Crystal; Symmetry; System; observed; Method; Remark; Result
NiCuAl; Imm2; -; -; PET-OMAD-S (machine-learned potential); without LO-TO splitting; top zone-centre optical mode 306 cm^-1
RuIrCuAg; P4mm; -; -; GGA-PBE; -; D(E) averaged from about 0.2 eV below to about 0.2 eV above EF 0.652 states/eV per atom
MoVC; P3m1; on the lattice of TaVC; -; r²SCAN; -; bulk modulus B0 185 GPa
HfOS; P213; -; -; GGA-PBEsol; -; theoretical direct gap Eg,dir 3.475 eV
antifluorite Li2Se; Fm-3m; +1.6% uniaxial strain along [001], other dimensions held; -; GGA-PBE; -; "direction-averaged hole mass mh (harmonic mean) 0.591 m0; strain-induced change in total energy 0.919 meV atom⁻¹; tension-positive uniaxial stress 1.044 GPa"
rock-salt ZrN; Fm-3m; +2.4% biaxial strain in the (001) plane; "unstrained ZrN (Fm-3m): electron–phonon coupling constant 0.67; unstrained ZrN (fcc, Fm-3m): resistivity 21 μΩ cm"; r²SCAN; -; "ρph(300 K) in the ab plane 21.06 μΩ-cm; c-axis ρe-ph at 300 K 14.48 μΩ-cm; EPC constant λ 0.999; average distance an electron travels between collisions at 300 K 3.883 nm"
NaCl-type SrSe; -; -1.2% biaxial strain in the (001) plane; unstrained SrSe (NaCl structure, Fm-3m): smallest direct gap 4.47 eV (2 K, at X); optB88-vdW; -; theoretical direct gap Eg,dir 2.728 eV
AlPO4; I-4; at 12 GPa; AlPO4 (P3121) at ambient pressure: volume 12.86 Å³/atom (diffraction); PET-MAD-S 1.6 (machine-learned potential); -; mean atomic volume 10.7 Å³ per atom
hexagonal MgB2; -; -0.8% biaxial strain in the (11-20) plane; -; GGA-PBEsol; -; ε⊥ (normal to the (11-20) plane) 0.175 %
CrB-type NbB; Cmcm; -; -; GGA-PBEsol; -; formation energy per atom -0.85 eV/atom
wurtzite AgBr; P63mc; -; AgBr (Fm-3m): volume 24.04 Å³/atom (diffraction); r²SCAN; -; mean atomic volume 30.6 Å³ per atom
La4SbP3; Pm-3m; -; -; PET-OMAD-S (machine-learned potential); -; mean atomic volume 28.8 Å³ per atom